DFT results

PBEsol run on tetragonal germanium oxide, +2.4% isotropic strain within the (001) plane finished: volume = 9.7 Å^3/atom; vs expt.: unstrained GeO2 (P42/mnm): volume = 9.26 Å³/atom (diffraction)
MACE-MPA-0 (machine-learned potential) run on ZrNbCN (P4mm, tetragonal), -1.5% uniaxial deformation along [001] finished: volume = 11.8 Å^3/atom
PBE+D3(BJ) run on Sn3ReS8 (P-6m2) finished: volume = 20.6 Å^3/atom
WC run on disodium oxide (Pn-3m, cubic) finished: volume = 20.8 Å^3/atom; vs expt.: Na2O (Fm-3m): volume = 14.25 Å³/atom (diffraction)
PET-OMat-S (machine-learned potential) run on spinel zinc manganite, +1.2% uniaxial deformation along [001] (remark: not the ground state) finished: volume = 11.4 Å^3/atom; vs expt.: unstrained ZnMn2O4 (I41/amd): volume = 10.80 Å³/atom (diffraction)
PBEsol run on tetragonal PbTiO3 (P4mm) finished: volume = 12.6 Å^3/atom; vs expt.: volume = 12.62 Å³/atom (298 K, diffraction)
LAK run on Co8Ge5Si3 (R3), at 3 GPa finished: volume = 11.6 Å^3/atom
PBE run on In2AlN3 (I-4m2) finished: volume = 14.1 Å^3/atom